Simulation summary

With DFT-PBE, we obtain for SnSiS2Se2 (C2) a computed bandgap of 1.64 eV. With AM05, we obtain for cubic silicon nitride a computed bandgap of 3.30 eV. When it is measured, the band gap is 4.8 eV (c (cubic)). Calculations on ZrPtS4 (P2/m) with GW (G₀W₀@PBE) yield a computed bandgap of 1.41 eV. With DFT-r2SCAN, we obtain for HfSiC2 (P3m1) (on the lattice of TiSiC2) a computed bandgap of 0.83 eV. Calculations on AuCu9Sn2 (P3m1) with optB88-vdW yield a computed bandgap of 0.00 eV. Calculations on NaLiClBr (R3m) (-2.25% uniaxial strain along [0001], other dimensions held) with HSE06@PBE yield a computed bandgap of 5.74 eV. Calculations on MgPtTiO4 (Imma) (+1% uniaxial strain along [001]) with DFT-PBE yield a computed bandgap of 0.00 eV. With revTPSS, we obtain for osbornite (titanium nitride) (+1.5% biaxial strain in the (001) plane) a computed bandgap of 0.00 eV. As measured, unstrained TiN (rock-salt (B1), Fm-3m) has a band gap of 0 eV (a metal, no gap). Calculations on WAl2 (Cmmm) with DFT-r2SCAN yield a computed bandgap of 0.00 eV. Calculations on ordered Ge0.75Si0.25 (R3m) (-2.25% biaxial strain in the (0001) plane) with PBE0@PBE yield a computed bandgap of 1.34 eV. Calculations on LaYO3 (P3m1) with B3LYP yield a computed bandgap of 5.93 eV. With DFT-PBE, we obtain for wurtzite GaN (P63mc) a computed bandgap of 1.72 eV. Experiment gives it a band gap of 3.42 eV (wurtzite). Calculations on beta-germanium nitride (started as P63) with HSEsol yield a computed bandgap of 3.67 eV. Calculations on MgPbO2 (Amm2) (-0.5% biaxial strain in the (010) plane) with DFT-PBE yield a computed bandgap of 0.67 eV. Calculations on CaC6 (Pm-3m) with DFT-r2SCAN yield a computed bandgap of 0.00 eV. As measured, CaC6 (R-3m) has a band gap of 0 eV (a metal, no gap). With HSE06@PBE, we obtain for SnWO5 (I4mm) a computed bandgap of 3.85 eV. Calculations on lead zirconate (PbZrO3) (P4mm) (+1.5% biaxial strain in the (001) plane, other dimensions held) with HSE06@PBE yield a computed bandgap of 3.15 eV. With DFT-HSE06, we obtain for silicon-I a computed bandgap of 1.17 eV. When Si (Fd-3m) is measured, the band gap is 1.12 eV (adamantine, 300 K). Calculations on In2Al2NSb3 (Pmm2) with vdW-DF-C09 yield a computed bandgap of 0.00 eV. Calculations on CoIrNi2Si8 (R-3m) (+1% uniaxial strain along [0001]) with DFT-r2SCAN yield a computed bandgap of 0.00 eV. With DFT-PBEsol, we obtain for GeSi5 (C2/m) (-1.5% uniaxial strain along [001]) a computed bandgap of 0.20 eV. Calculations on AlB2As3 (Cmcm) with HSE06@PBE yield a computed bandgap of 0.75 eV. Calculations on WSSe (P-3m1) with DFT-HSE06 yield a computed bandgap of 1.21 eV. In experiments on WSSe (P3m1), the optical gap is 1.9 eV (film, 1 layer, 0 K, photoluminescence). With DFT-PBE, we obtain for Ga2AlPAs2 (Cm) (-1% biaxial strain in the (001) plane) a computed bandgap of 1.36 eV. Calculations on Cs6OBr4 (R-3c) (+1.6% biaxial strain in the (0001) plane) with PBEsol+D3(BJ) yield a computed bandgap of 1.78 eV. With rVV10, we obtain for Na2SrGeS4 (I-42m) (-1.5% uniaxial strain along [001]) a computed bandgap of 2.49 eV. When unstrained Na2SrGeS4 (trigonal) is measured, the band gap is 3.8 eV. With DFT-PBE, we obtain for TiSi2O6 (C222) (+1.5% biaxial strain in the (001) plane, other dimensions held) a computed bandgap of 3.93 eV. With HSE06@PBE, we obtain for HfZrO4 (P-4m2) (+3% uniaxial strain along [001], other dimensions held) a computed bandgap of 6.34 eV. With PBE0@PBE, we obtain for ordered Cd0.5Zn0.5Te (R3m) (at 2 GPa) a computed bandgap of 2.20 eV. With HSE06@PBE, we obtain for Ba3SrO4 (Pm-3m) (+1.5% uniaxial strain along [001]) a computed bandgap of 3.59 eV. Calculations on Zr3S2Se4 (P-3m1) (on the lattice of Sn3S2Se4) with r2SCAN+D3(BJ) yield a computed bandgap of 0.67 eV. With DFT-PBEsol, we obtain for Al8C3N4 (R-3m) (at 10 GPa) a computed bandgap of 0.00 eV.